BLYP gives Co2Pt3PdSi3 (space group Amm2) a ΔHf of -0.29 eV atom⁻¹.
DFT (LDA) gives rhombohedral MnMgO2 (space group R-3m, rhombohedral) (remark: not the ground state) a theoretical E_gap of 0.00 eV.
DFT-PBEsol predicts that trigonal AlGaNAs (space group P3m1, trigonal) (lattice parameters set to GaAlNP values) has an average nearest-neighbor distance ⟨dNN⟩ of 2.045 Å and an average nearest-neighbor distance at the 4-coordinate As site of 2.315 Å.
DFT (LDA) gives 1T-hafnium disulfide ((0001) plane strained biaxially by -1%) a strain energy per atom of 2.649 meV per atom and a direction-averaged in-plane stress σip (positive for tension) of -1.854 GPa.
DFT-PBEsol predicts that orthorhombic SnAlCu6 (space group Pmm2, orthorhombic) has a ΔHf of -0.10 eV atom⁻¹.
DFT (r2SCAN) predicts that rhombohedral TiHfAlCuO6 (space group R3, rhombohedral) has a ΔHf of -2.88 eV atom⁻¹.
DFT (LDA) gives trigonal ordered Sc0.5Ga0.5N (space group P3m1, trigonal) a theoretical direct band gap of 2.290 eV.
DFT (r2SCAN) gives trigonal ordered In0.5Ga0.5N (space group P3m1, trigonal) ((11-20) plane strained biaxially by +1.5%) a hole effective mass (harmonic mean over directions) of 0.194 m_0, a strain energy per atom of 5.529 meV per atom and a direction-averaged in-plane stress σip (positive for tension) of 4.511 GPa.
WC gives WSe3 (space group P4/nmm) (remark: doubtful) a DOS near EF (about ±0.2 eV) of 0.304 states/eV per atom.
PET-OMat-S (machine-learned potential) predicts that MgCdCuO3 (space group Cmcm) has a lowest zone-center optical phonon frequency (negative if imaginary) of 41.74 cm^-1.
rev-vdW-DF2 predicts that orthorhombic tin monoxide (SnO) (space group Pmn21, orthorhombic) has a volume per atom of 19.0 Å³/atom. As measured, SnO (P4/nmm) has a volume of 17.48 Å³/atom (diffraction).
PET-MAD-S 1.6 (machine-learned potential) gives rhombohedral Pb3Ba (space group R-3m, rhombohedral) (shear strain of +0.75% between the [0001] and [11-20] directions) a strain energy per atom of 0.091 meV per atom and a τ of 0.113 GPa.
PET-OMAD-S+D3(BJ) (machine-learned potential) gives hexagonal ordered W0.5Mo0.5Se2 (space group P-6m2, hexagonal) ((0001) plane strained biaxially by +1.5%) a strain energy per atom of 6.342 meV per atom and a direction-averaged in-plane stress σip (positive for tension) of 3.523 GPa.
GFN1-xTB (tight binding) predicts that alpha-gallium oxide (space group R-3c, rhombohedral) ((0001) plane strained biaxially by -3%) has a strain energy per atom of 18.30 meV per atom and a direction-averaged in-plane stress σip (positive for tension) of -9.770 GPa.
GFN1-xTB (tight binding) gives hexagonal B2NP (space group P-6m2, hexagonal) (at a pressure of 4 GPa) (remark: doubtful: it relaxed to a cell whose proportions differ from the given one's by over 8%) a hole effective mass (harmonic mean over directions) of 0.206 m_0.
vdW-DF-C09 predicts that orthorhombic TiZrSrBaO6 (space group Pmm2, orthorhombic) has a me* of 0.59 m_0.
DFT (r2SCAN) predicts that tetragonal Zr2SrBaO6 (space group P4/mmm, tetragonal) ((001) plane strained biaxially by +1.2%) has a cell parameter a of 4.228 Å, a length of lattice vector c of 8.308 Å, a mass density of 5.627 g/cc, an average nearest-neighbor distance ⟨dNN⟩ of 2.263 Å, a minimum first-shell distance around Sr of 2.928 Å and a maximum first-shell Sr–neighbour separation r_max of 2.990 Å.
DFT-PBEsol predicts that PtNiSi2 (space group Pmn21) (-1% uniaxial strain along [010]) has a DOS near EF (about ±0.2 eV) of 0.268 states/eV per atom, a strain energy per atom of 0.818 meV per atom and a σ_uniaxial (tensile > 0) of -1.676 GPa.
DFT-PBEsol predicts that SrScB4C4 (space group P4/m) (-2% uniaxial strain along [110]) has a theoretical E_gap of 0.00 eV.
PBE+D3(BJ) predicts that VAsCl (space group P3m1) has a DOS near EF (about ±0.2 eV) of 0.708 states/eV per atom, a spin polarisation in the vicinity of the Fermi level of -12.47 % and a largest local magnetic moment (spin contribution) of 0.482 μ_B.
WC predicts that a 2D form of ordered Cd0.5Hg0.5Br2 has a theoretical E_gap of 2.12 eV.
DFT-PBEsol gives beta-sodium borohydride (space group P42/nmc, tetragonal) (initial space group P-421c) (remark: without LO-TO splitting) a maximum zone-center phonon frequency (no LO-TO splitting) of 2409 cm^-1. In experiments on NaBH4 (rock salt type, face-centred cubic, Fm-3m), the highest zone-centre phonon is 2325 cm⁻¹ (powder, Raman spectroscopy).
GFN1-xTB (tight binding) gives rhombohedral ordered Ge0.75Si0.25 (space group R3m, rhombohedral) a theoretical direct band gap of 0.532 eV.
rSCAN predicts that tetragonal Y2AgGe2 (space group P4/mbm, tetragonal) has a DOS near EF (about ±0.2 eV) of 0.466 states/eV per atom.
DFT-PBE gives TlSe-type indium monotelluride a cell parameter a of 8.629 Å, a length of lattice vector c of 7.231 Å, a mass density of 5.981 g/cc, an average nearest-neighbor distance ⟨dNN⟩ of 3.049 Å, a minimum first-shell distance around In of 2.861 Å and a maximum first-shell In–neighbour separation r_max of 3.643 Å. When InTe (I4/mcm) is measured, a = 8.444, c = 7.136 Å (B37) and the density is 6.29 g/cm³ (298 K).
DFT-PBE gives a sheet of Sn3PbO4 (+1.6% uniaxial strain in its plane, at right angles to a shortest lattice vector, other dimensions held) (remark: doubtful) an ionization potential of 5.34 eV.
DFT-PBEsol gives tetragonal TaZrCN (space group P4/mmm, tetragonal) (under uniaxial strain of +0.8% in the [001] direction) a theoretical E_gap of 0.00 eV.
PET-OMAD-S (machine-learned potential) gives KPt2S3 (space group R-3m) a ΔHf of -0.72 eV atom⁻¹.
CHGNet 0.3.0 (machine-learned potential) gives tetragonal NiAg (space group P4/mmm, tetragonal) (under uniaxial strain of +1.2% in the [001] direction) a volume per atom of 14.5 Å³/atom.
PET-OMat-S (machine-learned potential) gives monoclinic Mo5WN6 (space group C2/m, monoclinic) (shear strain of +1.5% between the [100] and [010] directions) a strain energy per atom of 1.911 meV per atom and a τ of 3.979 GPa.
PET-OMat-S+D3(BJ) (machine-learned potential) gives In3GaSe2S2 (space group P3m1) an incompressibility of 30 GPa.
r²SCAN+rVV10 predicts that trigonal NbVCN (space group P3m1, trigonal) has a DOS near EF (about ±0.2 eV) of 0.514 states/eV per atom and an average vF of 3.529 10⁵ m/s.